Computed values

Crystal & Symmetry & System & observed & Theory & Remark & Result \\
\hline
C3Lu2Mo2 & C2/m, no. 12 & - & - & PET-OMat-S (machine-learned potential) & - & volume 14.2 Å³ per atom \\
C8H8N18O8 & P-1, no. 2 & - & - & LDA & - & mean electron mass 8.38 electron masses \\
CoFe5Ni2 & I4/mmm, no. 139 & +1% equibiaxial strain in (001) & - & PBEsol & - & volume 11.0 Å³ per atom \\
CrRh2Zr & Pmmm, no. 47 & - & - & PBEsol & - & volume 15.2 Å³ per atom \\
RbYO2 & R-3m & +3.38% shear strain between [11-20] and [1-100] & - & HSE06@PBE & - & calculated band gap 5.24 eV \\
CuO3Si & R-3, no. 148 & - & CuO3Si (dehydrated dioptase, R-3): band gap = 3.52 eV (powder, 300 K, UV-VIS reflectance) & PBEsol+SOC & - & calculated band gap 0.00 eV \\
CdHgOTe & P-4, no. 81 & -0.75% equibiaxial strain in (001) & - & r2SCAN & - & lattice constant a 5.798 Å; lattice constant c 11.66 Å; density 7.735 g/cm³; mean distance to the nearest neighbour 2.391 Å; shortest distance from Cd to its first shell of neighbours 2.203 Å; longest distance from Cd to its first shell of neighbours 2.228 Å \\
AgAl2CuS3Te & Pm, no. 6 & - & - & r2SCAN & doubtful & mean electron mass 0.46 electron masses \\
Al2Co6Fe3In & Immm, no. 71 & -2.25% axial strain along [100] at fixed cross-section & - & PBEsol & - & net moment 1.25 μB per atom \\
Ag2Ga2ScSr & P-3m1, no. 164 & - & - & rev-vdW-DF2 & - & volume 21.9 Å³ per atom \\
Ge7Si2Sn3 & Cm, no. 8 & -2% equibiaxial strain in (010) & - & GFN1-xTB (tight binding) & - & energy relative to the unstrained cell 6.655 meV/atom; mean in-plane stress, positive in tension -1.842 GPa \\
ordered Mn3Al0.5Ga0.5 & P-4m2, no. 115 & in the V6AlGa lattice & - & PBEsol+DMFT & - & calculated band gap 0.00 eV \\